compound  space group  system  measured  method  remark  result
ordered Sn0.25Si0.75C  P-43m  -1.6% [111] uniaxial strain  -  MACE-MPA-0 (machine-learned potential)  -  volume 11.6 Å³ per atom
Mn3SiW2  P6_3/mmc  -  -  GGA-PBE  -  E_form -0.23 eV atom⁻¹
GeSb2Se4  -  ultrathin sheet  -  GGA-PBE  doubtful  electron affinity 4.82 eV
As3Cl3P2Ti2  Cm  -  -  rVV10  doubtful: it includes the strain energy of another functional's geometry  E_form -0.63 eV atom⁻¹
Co2Fe3Pd5  C2/m  -0.8% (100) biaxial strain  -  LDA  -  D(E) averaged from about 0.2 eV below to about 0.2 eV above EF 0.987 states/eV per atom; spin polarization near the Fermi level -71.08 %; largest local spin magnetic moment μ_spin 2.936 μ_B
ordered SrMo0.5W0.5O4  I-4  -  -  HSE06@PBE  -  calculated bandgap energy 5.74 eV
ordered Sn0.3Si0.7  I-4m2  +1.5% [001] uniaxial strain, lateral dimensions fixed  -  optB88-vdW  -  D(E) averaged from about 0.2 eV below to about 0.2 eV above EF 0.124 states/eV per atom
ordered Ta0.6Nb0.4N  Amm2  -1% (001) biaxial strain  -  PET-OMAD-S (machine-learned potential)  -  volume 10.5 Å³ per atom
HfSi3C2Ge2  Amm2  -  -  GGA-PBE  doubtful: it includes the strain energy of another functional's geometry  E_form 0.17 eV atom⁻¹
La2AgAl  P4/mmm  at 6 GPa  -  GGA-PBEsol  doubtful: the average over energy may be far from the value at the Fermi level itself, and can even change the other way  D(E) averaged from about 0.2 eV below to about 0.2 eV above EF 0.843 states/eV per atom
Au2COPb  Amm2  -  -  MACE-MPA-0 (machine-learned potential)  doubtful: it relaxed to a cell whose proportions differ from the given one's by over 8%; without LO-TO splitting  highest phonon wavenumber at q = 0 (without LO–TO splitting) 865 cm⁻¹
B2 AgMg  -  using the AgCd cell parameters  unstrained AgMg (B2, Pm-3m): C12 56 GPa (single crystal, 298 K); unstrained AgMg (beta', Pm-3m): C11 83.8 GPa (single crystal, 300 K), C44 47.55 GPa (single crystal, 300 K)  MACE-MPA-0 (machine-learned potential)  -  isotropic shear modulus μ (Hill approximation) 19.78 GPa; Young's modulus E in the Hill approximation 52.15 GPa; elastic tensor component C11 58.15 GPa; elastic tensor component C12 42.70 GPa; elastic tensor component C44 36.37 GPa
ordered Zr0.5Ti0.5O2  I-4m2  +1.5% (001) biaxial strain  unstrained Zr0.5Ti0.5O2 (alloy, Pbcn): band gap 3.65 eV (diffuse reflectance at room temperature)  HSE  -  calculated bandgap energy 3.49 eV
Y3Sc4N7  C2/m  -  -  PET-OMat-S (machine-learned potential)  -  E_form -1.84 eV atom⁻¹
nickel tungstate (NiWO4)  Cmmm  AFM, alternating (110) planes  NiWO4 (P2/c): volume 10.65 Å³/atom (diffraction)  rev-vdW-DF2  -  volume 10.5 Å³ per atom
SeSnTeZn  P-6m2  -  -  rev-vdW-DF2  -  volume 34.9 Å³ per atom
C2Na2Pd  P-3m1  -  highest zone-centre phonon 1862 cm⁻¹ (powder, Raman)  GGA-PBEsol  without LO-TO splitting  highest phonon wavenumber at q = 0 (without LO–TO splitting) 1863 cm⁻¹
ordered KCuSe0.5Te0.5  P4mm  -  -  r²SCAN  -  ρ 4.559 g/cc; mean nearest-neighbour distance 2.862 Å; unit cell dimension a 4.447 Å; c-axis length 7.588 Å; average K-site bond length (9 nearest neighbors) 3.388 Å
S2SnTe2V  P-6m2  -  -  optB86b-vdW  -  net magnetic moment μ 0.14 μB per atom
Fe7Co  Im-3m  +2.4% biaxial strain in the (001) plane  -  EAM (force field)  -  volume 11.8 Å³ per atom
N3NbTa2  P-62m  -  -  r²SCAN  -  D(E) averaged from about 0.2 eV below to about 0.2 eV above EF 0.106 states/eV per atom
rock salt indium monoselenide  Fm-3m  -  InSe (gamma (layered), R3m): highest zone-centre phonon 227 cm⁻¹ (Raman)  GGA-PBEsol  without LO-TO splitting  highest phonon wavenumber at q = 0 (without LO–TO splitting) 99 cm⁻¹
CdIn2GeO6  P-6m2  -  -  r²SCAN  -  unit cell dimension a 3.483 Å; c-axis length 12.41 Å; ρ 6.500 g/cc; mean nearest-neighbour distance 1.985 Å
In3Sn  I4/mmm  -  -  PET-OMat-S (machine-learned potential)  -  volume 27.7 Å³ per atom